First-principles data

* Co₂Pd₃Mn₄ (space group C2/m): GGA-PBEsol mean Pd–neighbor distance (12 nearest neighbors) 2.670 angstrom
* NaCl-type indium(III) phosphide, tellurium at the phosphorus position (TeP), sublattice concentration 1/27: r²SCAN lattice parameter a 5.522 angstrom, average bond length at the dopant site (6 nearest neighbors) 2.943 angstrom, atomic volume change ΔΩ/Ω0 1.453 %
* lanthanum tantalate (LaTaO₄) (space group Cmc2₁), antimony at the tantalum position (SbTa), sublattice concentration 1/4: r²SCAN substitution energy E_sub 5.60 eV
* La₆RhCo₂ (space group P3̄1m), yttrium at the lanthanum position (YLa), sublattice concentration 1/18: r2SCAN+rVV10+SOC (remark: doubtful: it includes the strain energy of another functional's geometry) substitution energy E_sub 0.05 eV
* HfZrCSb(112̄0) surface (space group P3̄m1), film thickness 6.8 Å: HSE12s theoretical band gap 0.00 eV
* magnesium orthogermanate (Mg₂GeO₄) (space group Fddd), (001) face, film thickness 10.8 Å: HISS (remark: doubtful: it includes the strain energy of another functional's geometry) surface energy σ 1.18 J/m^2
* B-vanadium(V) oxide: GGA-PBEsol theoretical band gap 1.30 eV; vs experiment: V2O5 (orthorhombic layered (Pmmn)): optical gap = 2.3 eV (single crystal, 300 K, transmission EELS)
* Hf₂CuZn₆ (space group P3̄m1): PET-OMat-S (machine-learned potential) (remark: without LO-TO splitting) highest Γ-point phonon frequency 267 cm^-1
* SrCoGa5 (space group P4/mmm): HSE12s electronic DOS in a window of about ±0.4 eV centered on the Fermi energy 0.325 states/eV per atom
* Cd3HgZn6S10 (space group Pm): GGA-PBEsol electron effective mass m* 0.13 m0
* YPtNi (space group P6̄2m): TM (remark: doubtful: it includes the strain energy of another functional's geometry) E_form -0.71 eV atom⁻¹
* Pb₃SnS₄ (space group C2/m): HSE theoretical band gap 0.54 eV
* Ti₄NbC₄ (space group I4/m), boron at the carbon position (BC), sublattice concentration 1/16: r²SCAN electronic DOS in a window of about ±0.4 eV centered on the Fermi energy 0.360 states/eV per atom
* B2 uranium antimonide(110) surface, film thickness 13.0 Å: DFT-LDA electronic DOS in a window of about ±0.2 eV centered on the Fermi energy 3.352 states/eV per atom, spin polarization near the Fermi level 80.44 %, max. atomic spin moment ms 2.394 Bohr magnetons
* ordered In₀.₆Al₀.₄P (space group Cm), lead at the aluminum position (PbAl) (site 1 of 2), sublattice concentration 1/6: GGA-PBEsol (remark: doubtful) net spin magnetisation per cell 0.250 Bohr magnetons, max. atomic spin moment ms 0.027 Bohr magnetons
* YNi₂Zn₄, (100) slab, around 10 Å in thickness, indices relative to the ordered structure's axes: GGA-PBEsol lattice parameter a 4.954 angstrom, lattice constant b 6.337 angstrom, average nearest-neighbor distance 2.478 angstrom, separation of the outermost nuclei along the surface normal 8.791 angstrom
* Zr₅MnSb₂(100) surface (space group I4/mcm), film thickness 11.0 Å: GGA-PBEsol surface energy σ 1.28 J/m^2
* Sc5SeS4 (space group R-3m), Te substituting for Se, 1 in 4: BEEF-vdW (remark: doubtful: it includes the strain energy of another functional's geometry) substitution energy E_sub 1.23 eV
* Li₂ZrCoCu₂Al₃ (space group Amm2): HSE theoretical band gap 0.00 eV
* ordered GaP₀.₇₅Sb₀.₂₅ (space group Amm2): rSCAN theoretical maximum bandgap in the neighbourhood of the Fermi energy 0.405 eV, theoretical occupied-unoccupied gap 0.405 eV
* Pd4Au3Sn (space group I4/mmm), (100) surface, 6.3 Å film: r²SCAN average nearest-neighbor distance 2.738 angstrom, height difference between the highest and lowest nuclei in the film 4.526 angstrom, separation of the closest pair of atoms 2.666 angstrom
* ZrPtIn (space group F4̄3m), neutral platinum antisite on the indium site (PtIn), 24-atom supercell, elemental reference states: HSE (remark: doubtful: it includes the strain energy of another functional's geometry) formation enthalpy 0.45 eV
* Sr₃MoO₆ (space group R3̄), neutral strontium self-interstitial (Srᵢ), periodic cell with 40 atoms: GGA-PBEsol theoretical maximum bandgap in the neighbourhood of the Fermi energy 2.471 eV, theoretical occupied-unoccupied gap 0.000 eV
* triiron aluminide (Fe₃Al) (space group Cmcm): r²SCAN electronic DOS in a window of about ±0.4 eV centered on the Fermi energy 0.551 states/eV per atom, spin polarization near the Fermi level -43.31 %, max. atomic spin moment ms 2.467 Bohr magnetons; vs experiment: Fe3Al (D03, Fm-3m): ordered moment = 1.46 μB (for Fe, 298 K, A site, neutron diffraction)
* titanium diselenide (TiSe₂), (001) slab, ≈8 Å thick, Se → Te substitution at the outermost Se sites: WC electron work function 4.94 eV
* HfV₂WN₂(110) surface (space group P4mm), film thickness 6.5 Å: GGA-PBEsol surface energy σ 2.18 J/m^2
* RbGaBr₆ (space group P1), tellurium at the bromine position (TeBr) (site 3 of 6), sublattice concentration 1/18: GGA-PBEsol lattice parameter a 6.346 angstrom, lattice constant b 6.785 angstrom, lattice parameter c 7.351 angstrom, mean shortest interatomic distance from the doping site 2.531 angstrom, atomic volume change ΔΩ/Ω0 1.212 %
* CdH₂F₄ (space group Fddd): DFT-LDA (remark: doubtful: it includes the strain energy of another functional's geometry) E_form -2.06 eV atom⁻¹
* SrN6 (space group Fddd), Si substituting for N (3-fold site), 1 in 36: PBEsol+D3(BJ) (remark: doubtful: it includes the strain energy of another functional's geometry) substitution energy E_sub 2.96 eV
* LaCo₂(112̄0) surface (space group P6/mmm), film thickness 7.8 Å: AM05 electronic DOS in a window of about ±0.2 eV centered on the Fermi energy 1.383 states/eV per atom, spin polarization near the Fermi level -46.59 %, max. atomic spin moment ms 1.110 Bohr magnetons
* TaW₃S₇Se (space group Pm), neutral missing sulfur atom (VS) (site 6 of 7), 24-atom supercell, elemental reference states: HSE06+D3(BJ) (remark: doubtful: it includes the strain energy of another functional's geometry) formation enthalpy 4.24 eV
* MgScNi, (001) slab, ca. 8 Å thick, in the ordered crystal's own setting, outermost Mg sites occupied by Zn: DFT-LDA electronic DOS in a window of about ±0.2 eV centered on the Fermi energy 0.887 states/eV per atom